Simulation summary

compound & symmetry & case & functional & remark & result & lab value \\
\hline
rhombohedral Pt$_2$Te$_3$ & No. 148 & - & r2SCAN & - & volume per atom 25.1 Å³ per atom & Pt2Te3 (R-3m): volume 23.54 Å³/atom (diffraction) \\
Ca2PbSnSi2O10 & P-1 & - & B3LYP & - & calculated band gap 4.11 eV & - \\
orthorhombic PdCs$_2$S & No. 63 & - & HSE06 & - & calculated band gap 1.26 eV & - \\
(010)-oriented orthorhombic SnAlTaTi$_5$O surface & No. 31 & - & r2SCAN & - & surface energy 1.82 J m-2 & - \\
monoclinic Zn$_{24}$S$_{23}$ & No. 6 & - & r2SCAN & - & formation energy from the elements -0.93 eV per atom & - \\
Cu3AsSe4 & I-42m & - & HSE06 & - & calculated band gap 0.00 eV & band gap 0.88 eV (298 K) \\
orthorhombic InBiY$_2$S$_6$ & No. 73 & - & r2SCAN & - & D$_{calc}$ 4.50 g/cm³; decomposition energy (negative if stable) 52 meV atom⁻¹; E$_{coh}$ 4.52 eV per atom & - \\
(103)-oriented tetragonal WGe$_2$ surface & No. 139 & - & r2SCAN & - & work function 4.45 eV & - \\
BiPd2RhTe2 & Pnma & (013) surface & PBEsol & - & surface energy 0.68 J m-2 & - \\
monoclinic ZnNa$_2$GeO$_4$ & No. 7 & - & HSE06 & - & calculated minimum direct band gap 4.62 eV; calculated electronic band gap E$_g$ with SOC included 4.53 eV; D$_{calc}$ 3.84 g/cm³; decomposition energy (negative if stable) -25 meV atom⁻¹ & - \\
orthorhombic Pt$_7$Ni$_3$Si & No. 63 & - & r2SCAN & the magnetic order is undecided & magnetic moment 0.00 Bohr magnetons per atom & - \\
SrCoAl4 & Pmma & (102) surface, no spin & r2SCAN & - & work function 3.49 eV & - \\
trigonal Sr$_3$Te$_2$S & No. 164 & - & r2SCAN+rVV10 & - & bulk elastic modulus 41 GPa & - \\
orthorhombic NbCuRb$_2$Te$_4$ & No. 70 & - & HSE06 & - & calculated band gap 1.23 eV & - \\
orthorhombic SiSe & No. 63 & - & vdW-DF-cx & - & formation energy from the elements -0.24 eV per atom & - \\
Ba7Ca16ZnP16 & P3m1 & - & LAK & - & magnetic moment 0.00 Bohr magnetons per atom & - \\
Ca2P2O7 & C2/c & - & r2SCAN+rVV10 & - & D$_{calc}$ 2.97 g/cm³; decomposition energy (negative if stable) 29 meV atom⁻¹; E$_{coh}$ 5.89 eV per atom & Ca2P2O7 (α, P21/c): density 2.95 g/cm³ (X-ray density, X-ray diffraction) \\
AgCu5Ge5BO18 & P1 & - & r2SCAN+U & - & D$_{calc}$ 3.66 g/cm³ & - \\
CsBeSiH5 & C2/m & - & r2SCAN & - & magnetic moment 0.00 Bohr magnetons per atom & - \\
rhombohedral Hf$_2$CN & No. 166 & - & r2SCAN & - & formation energy from the elements -1.56 eV per atom & - \\
rhombohedral Al$_7$Hf$_4$Sc$_9$C$_{16}$ & No. 160 & - & r2SCAN & - & bulk elastic modulus 174 GPa & - \\
orthorhombic ordered Mg$_{0.5}$Zn$_{0.5}$Se & No. 26 & - & r2SCAN & - & formation energy from the elements -1.15 eV per atom & - \\
tetragonal NbHfSi$_2$SbS & No. 129 & - & r2SCAN & - & D$_{calc}$ 7.62 g/cm³; decomposition energy (negative if stable) 23 meV atom⁻¹; E$_{coh}$ 5.44 eV per atom; electronic density of states at the Fermi level N(E$_F$) 0.15 per eV per atom & - \\
orthorhombic ordered Ga$_{0.5}$Al$_{1.5}$O$_3$ & No. 33 & - & G0W0@r2SCAN & - & calculated G₀W₀ quasiparticle band gap 7.21 eV & Ga0.5Al1.5O3 (alloy, R-3c): band gap 7.88 eV (film, XPS energy-loss onset) \\
rhombohedral N$_2$H$_8$ThW$_6$S$_{20}$Br$_{14}$ & No. 148 & - & HSE06+D3 & - & formation energy from the elements -0.56 eV per atom & - \\
orthorhombic Os$_3$FeMn & No. 63 & - & r2SCAN & - & volume per atom 13.3 Å³ per atom & - \\
tetragonal InHf$_2$ScN & No. 123 & face: (0 0 1) & r2SCAN, with faces that a learned potential relaxed and DFT didn't & - & formation energy of a 5 nm nanoparticle from MLIP-relaxed slabs (no DFT relaxation) -0.698 eV per atom & - \\
rhombohedral Ga$_{31}$AuAs$_8$P$_{24}$ & No. 160 & - & r2SCANh & - & magnetic moment 0.00 Bohr magnetons per atom & - \\
hexagonal Cd$_{17}$K$_{18}$As$_{18}$ & No. 187 & treated as non-magnetic & r2SCAN & - & formation energy from the elements -0.51 eV per atom & - \\
SrMg2P2 & P-3m1 & - & HSE06 & - & formation energy from the elements -1.09 eV per atom & - \\
(210)-oriented In$_2$HgS$_4$ thiospinel surface & - & - & r2SCAN+rVV10 & - & surface energy 0.65 J m-2 & - \\
CaSiO$_3$-walstromite & - & - & G0W0@r2SCAN & - & offset of the lowest direct bandgap above the fundamental bandgap in one-shot GW before excitonic corrections 0.00 eV & - \\